{"formula": "Cd2Hg3Zn3S8", "sg": "P3m1", "xc": "r²SCAN", "remark": "doubtful", "c-axis component of the lattice thermal conductivity tensor at 300 K [W/m-K]": 0.647}
{"formula": "HfSeS", "sg": "P3m1, no. 156", "case": "(1+1) SL", "xc": "rev-vdW-DF2", "remark": "doubtful: two programs disagree under rev-vdW-DF2", "c-axis component of the lattice thermal conductivity tensor at 300 K [W/m-K]": 2.787}
{"formula": "Ga2Al3As4Bi", "sg": "R3m", "xc": "PBEsol", "remark": "doubtful: two programs disagree under PBEsol", "c-axis component of the lattice thermal conductivity tensor at 300 K [W/m-K]": 4.569}
{"formula": "Mg2SCl2", "sg": "P-3m1, no. 164", "xc": "rev-vdW-DF2", "remark": "doubtful: two programs disagree under rev-vdW-DF2", "c-axis component of the lattice thermal conductivity tensor at 300 K [W/m-K]": 1.378}
{"formula": "BeZn3Se3Te", "sg": "P3m1, no. 156", "xc": "r²SCAN", "remark": "doubtful", "c-axis component of the lattice thermal conductivity tensor at 300 K [W/m-K]": 7.419}
{"formula": "ordered Zn0.5Cd0.5Se", "sg": "P3m1, no. 156", "case": "(1+1) SL", "xc": "PBEsol", "remark": "doubtful: two programs disagree under PBEsol", "c-axis component of the lattice thermal conductivity tensor at 300 K [W/m-K]": 5.716}
{"formula": "MgCN2", "sg": "R-3m, no. 166", "xc": "PBEsol", "remark": "doubtful", "c-axis component of the lattice thermal conductivity tensor at 300 K [W/m-K]": 26.36}
{"formula": "Mg2Zn2S3Se", "sg": "R3m, no. 160", "xc": "r²SCAN", "remark": "doubtful", "c-axis component of the lattice thermal conductivity tensor at 300 K [W/m-K]": 6.583}
{"formula": "Al3B2As5", "sg": "R3m, no. 160", "xc": "PBEsol", "remark": "doubtful: the k-mesh, or the interpolation on it, may be too coarse", "c-axis component of the lattice thermal conductivity tensor at 300 K [W/m-K]": 20.68}
{"formula": "In3BP4", "sg": "P-4m2, no. 115", "xc": "r²SCAN", "remark": "doubtful", "c-axis component of the lattice thermal conductivity tensor at 300 K [W/m-K]": 5.524}
{"formula": "GaAl2N3", "sg": "I4/mmm, no. 139", "case": "-0.8% (001) biaxial strain", "xc": "r²SCAN", "remark": "doubtful", "c-axis component of the lattice thermal conductivity tensor at 300 K [W/m-K]": 22.56}
{"formula": "CSi5", "sg": "I-4m2", "xc": "r²SCAN", "remark": "doubtful: two programs disagree under PBEsol; metallic, and in good metals electrons carry most of the heat; the lattice part leaves out scattering by electrons, so may be too high", "c-axis component of the lattice thermal conductivity tensor at 300 K [W/m-K]": 37.61}
{"formula": "GaS", "sg": "R-3m, no. 166", "xc": "rev-vdW-DF2", "remark": "doubtful: two programs disagree under rev-vdW-DF2", "c-axis component of the lattice thermal conductivity tensor at 300 K [W/m-K]": 2.305, "measured": "GaS (P63/mmc): thermal conductivity 10 W/(m K) (single crystal, in the basal plane, 295 K, steady-state heat flow)"}
{"formula": "Al2BAs3", "sg": "P3m1", "case": "at 4.5 GPa", "xc": "PBEsol", "remark": "doubtful: two programs disagree under PBEsol", "c-axis component of the lattice thermal conductivity tensor at 300 K [W/m-K]": 23.02}
{"formula": "Cu2InAlS4", "sg": "I-42m, no. 121", "xc": "PBEsol", "remark": "doubtful", "c-axis component of the lattice thermal conductivity tensor at 300 K [W/m-K]": 8.632}
{"formula": "beta-MgCl2", "sg": "P-3m1, no. 164", "xc": "r2SCAN+D3(BJ)", "remark": "doubtful: two programs disagree under rev-vdW-DF2", "c-axis component of the lattice thermal conductivity tensor at 300 K [W/m-K]": 1.673}